Calculated properties

Crystal  Symmetry  System  Theory  Remark  Result  measured
orthorhombic ordered PtGe0.5Si0.5  Pmma, #51  (100) face, 9.8 Å thick film  vdW-DF-C09  -  electron work function 4.86 eV  -
orthorhombic CoNi3Si2  Pmc21, #26  arsenic at the silicon position (next to 4 Co and 6 Ni), substituted fraction x = 1/8  DFT-r2SCAN  -  ΔE_sub 1.17 eV  -
hexagonal HfMoN2  P-6m2, #187  (11-20) face, 6.0 Å thick film  DFT-PBEsol  -  electron work function 3.98 eV  -
VAsO5  Pmn21  -  PBE+D3(BJ)  -  ΔHf -1.56 eV per atom  -
tetragonal CuZn2InSe4  I-42m, #121  neutral missing copper atom, vs. pure elements, 32 atoms/cell  DFT-PBEsol  -  E_form 0.70 eV  -
Ti2NbVSi8  C222  -  DFT (LDA)  -  mean density of states in a window of roughly ±0.4 eV centred on EF 0.330 states/eV per atom  -
cubic BaTaO3  Pm-3m, #221  lutetium at the barium position, substituted fraction x = 1/8  DFT-PBE  doubtful  mean density of states in a window of roughly ±0.4 eV centred on EF 0.287 states/eV per atom  -
trigonal ordered HgSe0.5Te0.5  P3m1, #156  (11-20) face, 8.9 Å thick film  DFT-PBEsol  -  average nearest-neighbor distance 2.647 Å; z_max − z_min of the slab's atomic positions 7.444 Å; closest atom–atom distance 2.587 Å  -
TiCrC2  R-3m  neutral Cr vacancy, 28-atom cell, from the pure elements  MACE-MPA-0 (machine-learned potential)  -  E_form 4.56 eV  -
In2Ga2S3Se  Pm  -  GW (G0W0 from PBE)  -  calculated band gap Eg 1.81 eV  -
trigonal ZnSiN2  P3m1, #156  silver at the zinc position, 25% Ag doping  DFT-PBEsol  doubtful  total spin moment per cell 0.127 Bohr magnetons; largest atomic spin magnetic moment 0.022 Bohr magnetons  -
hexagonal LaPd2In  P63/mmc, #194  (10-10) face, 4.0 Å thick film  DFT-PBE  doubtful: it includes the strain energy of another functional's geometry  surface energy σ 1.25 J/m^2  -
monoclinic NbSnS3Se  Cm, #8  arsenic at the sulfur position (site 5 of 6), substituted fraction x = 1/18  r2SCAN+D3(BJ)  -  ΔE_sub 1.82 eV  -
CdPbO2  P4mm  sheet, 2 layers  PBE0@PBE  -  calculated minimum direct band gap 4.216 eV  -
In6P5As  P3m1  Se substituting for P (site 5 of 5), 1 in 15  PBE+D3  -  calculated energy of the lowest unoccupied state relative to the highest occupied state 0.000 eV  -
CuPt-ordered InAlP2  R3m  (11-20) surface, 10.0 Å film  DFT-PBEsol  -  surface energy σ 0.79 J/m^2  -
rhombohedral Sn2SbCl  R-3m, #166  -  DFT-HSE06  -  calculated energy of the lowest unoccupied state relative to the highest occupied state 0.046 eV  -
CdHg3Te4  Pm-3m  -  PET-OMat-S (machine-learned potential)  -  compression modulus 49 GPa  -
hieratite (K2SiF6)  -  -  SevenNet-l3i5 (machine-learned potential)  -  ΔHf -3.19 eV per atom  formation enthalpy -2956 kJ/mol (298 K)
TiSiC2  P3m1  P substituting for C (next to 1 Si and 3 Ti), under -1.5% of biaxial strain in the (0001) plane (on the ordered crystal's own axes), 1 in 16  DFT-PBEsol  -  unit-cell edge length a 3.131 Å; length of lattice vector c 10.89 Å; average distance from the dopant site to its 4 nearest neighbors 2.245 Å; per-atom volume change ΔV/V0 2.094 %  -
fluorite-type SrCl2  Fm-3m  (111) surface, 16.0 Å film  DFT-PBEsol  -  ionisation energy 7.23 eV  -
trigonal B2NP  P3m1, #156  neutral missing boron atom (3-fold site), vs. pure elements, 36 atoms/cell  DFT (LDA)  doubtful: it includes the strain energy of another functional's geometry  E_form 0.36 eV  -
rock-salt ScN  Fm-3m, #225  -  DFT-PBEsol  -  volume per atom 11.1 Å^3/atom  volume 11.46 Å³/atom (diffraction)
SrLa2P2Cl2  Cc  neutral P interstitial, 28-atom cell  LAK  -  calculated largest spacing between adjacent energy levels near the Fermi level 0.789 eV; calculated energy of the lowest unoccupied state relative to the highest occupied state 0.000 eV  -